Computed values

cyclo[C(CH(CH3)2)CHCHC(CH3)(O)CHCH](ads) on Ru(10-11) | optB88-vdW//rev-vdW-DF2 (remark: the same calculation in rev-vdW-DF2 missed its lab check) | formation energy referenced to gas-phase CH4, H2O and H2: 6.12 eV
reaction 11/3 TiSi2(s) + Ti(CH3)2Cp2(g) → 22/3 SiC(s) + 14/3 TiC(s) + 8 H2(g) | r2SCAN+rVV10//rev-vdW-DF2 (remark: this method missed its lab check, putting depositions too far uphill) | electronic energy of reaction: -6.89 eV | reaction free energy at 200 °C with each gas at 1 bar: -11.80 eV | reaction free energy at 300 °C with each gas at 1 bar: -12.46 eV | reaction free energy at 400 °C with each gas at 1 bar: -13.13 eV
nickel monosilicide in Pnma, MnP structure with b < a < c, under uniaxial tensile stress in the [101] direction | DFT (r2SCAN) | lowest vibrational frequency of a small supercell strained 3.8% in tension (rigid translations removed, imaginary shown as negative): 3.78 THz
Pd3B in Pnma | rev-vdW-DF2 | mean atomic volume: 13 Å^3/atom; vs experiment: volume = 12.49 Å³/atom (diffraction)
amorphous GaF3, reaction GaCl2* + F* + HCl(g) → GaCl3* + HF(g) at a top Ga atom (originally bonded to 5 F), 1.39 nm² supercell | ωB97M-V//r2SCAN+rVV10 (remark: not checked against measurements; a state may be metastable; one site of one small amorphous model) | ΔE of ligand uptake: 0.05 eV
vacancy on an O site in a stack of (010)-oriented monoclinic HfO2 between Mo(110) electrodes, enriched by 5.6 O atoms per square nanometre, within the monoclinic HfO2 layer, d = 7.3 Å from the electrode's outermost plane, interface 2, 3 Hf neighbours, 9.4×10¹³ cm^-2 | LAK (remark: one site in one model; not checked against measurements) | defect formation energy for electrons exchanged with the electrode Fermi level, with respect to O2 molecules: 6.73 eV | reaction energy for O scavenging from this site by the electrode, interstitial incorporation in its interior (negative = exothermic): 6.07 eV | ΔE(O: this site → nearer interface), negative if favorable: 2.93 eV
hydroxylated monoclinic ZrO2(-111) surface (4.5 bridging OH/nm²), Cl atom (bonded to Si, and to Zr of the surface) of intact adsorbed SiMe3Cl, areal coverage of 0.75 per square nanometer | HSE06 ΔSCF on r2SCAN+rVV10 geometries (remark: its lab check passed, but had no case like this; at best metastable, as a reacted form is lower) | Cl 2p3/2 core ionization energy (relative to the vacuum level of the surface with no adsorbate, calibrated using one experimental peak): 204.78 eV
amorphous phase of In-Ga-Zn-O with 5:1:3 cation stoichiometry, O atom (bonded to 2 In, 1 Ga and 1 Zn; 3.72 Å from the defect) at interstitial H (charge -1; as a hydroxyl; nearest metals Zn at 2.4 Å, In at 2.6 Å, Zn at 2.6 Å, In at 2.7 Å and Zn at 2.9 Å) | DFT (r2SCAN) (remark: such values missed their lab check; a learned potential made the glass; it may ionize in a larger cell; metals trap two of the electrons, and in HSE06 such forms are almost never as stable as charge +1; includes a lasting rearrangement of the glass) | C_Q(¹⁷O): -2.50 MHz | quadrupole asymmetry parameter η: 0.88
amorphous phase of In-Ga-Zn-O with 5:1:6 cation stoichiometry, In atom (neighbours O at 2.09, 2.14, 2.19, 2.22, 2.23 and 2.25 Å; nearest metal Zn at 3.00 Å; 5.55 Å from the defect) at an O vacancy (charge +1; the missing O was bonded to 2 In and 2 Zn; nearest metals Zn at 2.0 Å, In at 2.0 Å, In at 2.1 Å, Zn at 2.2 Å and Zn at 3.1 Å) | LAK on r2SCAN geometries (remark: a learned potential made the glass; it may ionize in a larger cell; this form is never the stable one in HSE06) | s-orbital spin population in the atom's PAW sphere: 0.002 electrons | n_p↑ − n_p↓ within the atomic PAW sphere: 0.001 electrons | spin-up minus spin-down d occupation in the atom's PAW sphere: 0.000 electrons
(100) face of bare copper, ordered monolayer of the carboxylic acid C12H24O2 (R-COOH → RCOO* + ½ H2, R = undecyl) | optB88-vdW on rev-vdW-DF2 geometries (remark: this kind of calculation missed its lab check) | energetically most favorable coverage on a per-molecule basis (out of 3.94, 4.51 and 5.26): 5.26 molecules/nm²
molybdenum in Im-3m, freestanding [111]-oriented nanowire, 1.18 nm in diameter,, 19-atom repeat unit | RPBE on rescaled r2SCAN geometries | Fermi-level DOS per atom: 1.00 states/(eV atom)
low quartz (silica), substitutional Zr impurity at the Si site, charge -1, spin 1/2, about C2 symmetry, nucleus: O with 2 Si at 1.61 to 1.62 Å, 3.52 Å from the atom with the most spin, mean of 2 alike | DD-PBE0 on HSE06 geometries (remark: a lower, rearranged state exists) | a_iso(¹⁷O): -7.94 MHz | electron–nuclear dipolar coupling constant T for ¹⁷O (A∥ = A_iso + 2T): -0.59 MHz | oxygen-17 quadrupole coupling constant (QCC): -5.60 MHz | N↑ − N↓ in the atom's Voronoi cell: 0.015 electrons